With PET-OMat-S (machine-learned potential), we obtain for CaZn₃Ge (P4mm, #99) a C44 of 35.90 GPa, a polycrystalline Poisson's ratio ν (Hill average) of 0.243, a polycrystalline longitudinal elastic wave velocity vl of 4.449 km/s, a transverse wave speed cT in a polycrystalline solid of 2.592 km/s and a Debye temperature from elastic wave velocities of 319.5 K.
With r2SCAN+rVV10, we obtain for moganite (silicon dioxide) (C2/c, #15) (under biaxial strain of +3% in the (100) plane, other dimensions fixed) an energy relative to the unstrained structure of 4.578 meV/atom and an average of the two in-plane principal stresses (tension taken as positive) of 1.840 GPa.
Calculations on Pb₂SnSe₃ (Immm, #71) with DFT-PBEsol (remark: without LO-TO splitting) yield a highest-frequency Γ mode without LO–TO splitting of 133 1/cm.
With DFT-r2SCAN, we obtain for ZrTiZn (I4mm, #107) a (ρλ)_ab of 10.30 10⁻¹⁶ Ω m² and a ρ0λ along c of 17.30 10⁻¹⁶ Ω m².
Calculations on Ti₃W (Immm, #71) with DFT-r2SCAN yield an e-ph coupling constant of 1.052 and an electron mean free path at 300 K of 1.660 nm.
With PET-OMat-S (machine-learned potential), we obtain for W₅AlN₆ (P3m1, #156) a formation energy from the elements of -0.34 eV atom⁻¹.
In the lab, YTaO4 (C2/c) at ambient pressure shows a highest zone-centre phonon of 825 cm⁻¹ (powder, Raman at room temperature). With DFT-r2SCAN, we obtain for M-YTaO4 (C2/c) (at 1.5 GPa) (remark: without LO-TO splitting) a highest-frequency Γ mode without LO–TO splitting of 825 1/cm.
With DFT-r2SCAN, we obtain for Rb2NaIrO6 (Fm-3m) (remark: doubtful: two programs disagree under PBEsol) a strong optical absorption onset E_onset at 10 μm⁻¹ of 1.360 eV, a reflectance at 589 nm of 55.79 %, a k at 589 nm of 3.198 and a k at 193 nm of 0.359.
With r2SCAN+D3(BJ), we obtain for Sn3Se4Te2 (P-3m1) (+0.8% uniaxial strain along [11-20]) a mean atomic volume of 28.3 Å^3/atom.
Calculations on γ-germanium(IV) nitride (Fd-3m, #227) (external pressure of 5 GPa) with DFT-r2SCAN yield a calculated electronic band gap of 2.76 eV.
With AM05, we obtain for V₃Cu₂ (I4/mmm, #139) (external pressure of 9 GPa) a density of states within about 0.2 eV of the Fermi energy of 0.699 states/eV per atom.
Experiment gives MgP2O6 (amorphous) a density of 2.43 g/cm³ (melt-quenched glass). With DFT-r2SCAN, we obtain for magnesium metaphosphate (MgP₂O₆) (P-31m, #162) a D_calc of 3.906 g cm⁻³, an average distance from each atom to its closest neighbor of 1.742 Å, an a of 4.466 Å, a c-axis lattice parameter of 4.485 Å and a mean distance between the phosphorus site and the 6 closest atoms of 1.697 Å.
In the lab, BaAg2S2 (P-3m1) shows a volume of 23.97 Å³/atom (diffraction). With PET-OMAD-S (machine-learned potential), we obtain for BaAg₂S₂ (I4₁/amd, #141) a mean atomic volume of 25.7 Å^3/atom.
Calculations on VNbC₂ (Pmm2, #25) with DFT-r2SCAN yield a min. optical phonon freq. at Γ (imag. as negative) of 95.83 1/cm.
With WC, we obtain for Fe₅Ga (Cmmm, #65) (+0.8% isotropic strain within the (001) plane) a magnetic moment of 1.87 Bohr magnetons per atom.
With DFT-PBEsol, we obtain for SnRuGe (F-43m, #216) a C44 of 9.59 GPa, an unscreened plasma energy averaged over polarisation directions of 5.319 eV, an orientation-averaged ρλ product of 9.140 10⁻¹⁶ Ω m², a polycrystalline Poisson's ratio ν (Hill average) of 0.454, a polycrystalline longitudinal elastic wave velocity vl of 4.146 km/s and a transverse wave speed cT in a polycrystalline solid of 1.205 km/s.
As measured, Mg2SiO4 (Pnma) has a volume of 10.36 Å³/atom (295 K, diffraction). With PET-OMAD-S (machine-learned potential), we obtain for dimagnesium silicate (Mg₂SiO₄) (I-42d, #122) a mean atomic volume of 11.1 Å^3/atom.
Calculations on MgHgSn2P4 (I-4) with DFT-HSE06 yield a min. optical phonon freq. at Γ (imag. as negative) of 55.83 1/cm.
With DFT-r2SCAN, we obtain for Sc₂AgAl (Cmcm, #63) (cell parameters taken from Sc₂AgZn) an average distance from each atom to its closest neighbor of 2.830 Å and a mean distance between the aluminum site and the 14 closest atoms of 3.110 Å.
Calculations on Cd₃Zn₂Se₄Te (Cm, #8) (external pressure of 6 GPa) with DFT-HSE06 yield a calculated lowest direct band-gap energy E_dir of 1.788 eV.
Calculations on Nb₄AuC₂S (P-6m2, #187) with DFT-r2SCAN yield a mean atomic volume of 14.4 Å^3/atom.
Calculations on KNaCdTe₂ (I-4m2, #119) with vdW-DF3-opt1 yield a mean atomic volume of 32.4 Å^3/atom.
With DFT-PBEsol, we obtain for Cu2Te2S (C2/m) (+3% biaxial strain in the (001) plane, other dimensions held) (remark: without LO-TO splitting) a highest-frequency Γ mode without LO–TO splitting of 264 1/cm.
With DFT (LDA), we obtain for tin diiodide (SnI₂) (P3m1, #156) a mean atomic volume of 37.7 Å^3/atom.
Calculations on Li₂CaSiSe₄ (I-4, #82) with DFT-PBEsol yield a K0 of 31 GPa.
Calculations on TiMoRu (P4/nmm) with DFT-HSE06 yield a mean atomic volume of 14.8 Å^3/atom.
With DFT-HSE06, we obtain for NaRbTa₂S₄ (P-3m1, #164) a calculated lowest direct band-gap energy E_dir of 1.685 eV.
Calculations on CdGaSbTe (R3m, #160) (+0.75% isotropic strain within the (0001) plane) with DFT-r2SCAN yield an a of 4.479 Å, a c-axis lattice parameter of 22.24 Å, a D_calc of 5.564 g cm⁻³, an average distance from each atom to its closest neighbor of 2.714 Å, a d_min(Te–first shell) of 2.677 Å and a maximum first-shell bond length around tellurium of 2.827 Å.
With r2SCAN-L, we obtain for Ti₄RhCu₃ (P4mm, #99) a density of states within about 0.2 eV of the Fermi energy of 0.662 states/eV per atom.
Calculations on aluminium monoxycarbide (Al₂CO) (R-3m, #166) (+1.5% isotropic strain within the (10-10) plane) with DFT-HSE06 yield a calculated lowest direct band-gap energy E_dir of 1.539 eV.
With DFT-HSE06, we obtain for CsKH₂O₂ (P1, #1) (remark: doubtful: it includes the strain energy of another functional's geometry) a mixing enthalpy with respect to Cmc21 CsHO and Cmc21 KHO of 22.10 meV/atom.
With AM05, we obtain for La₃YLu₂Sb₃Bi₃ (Cm, #8) a density of states within about 0.4 eV of the Fermi energy of 0.191 states/eV per atom.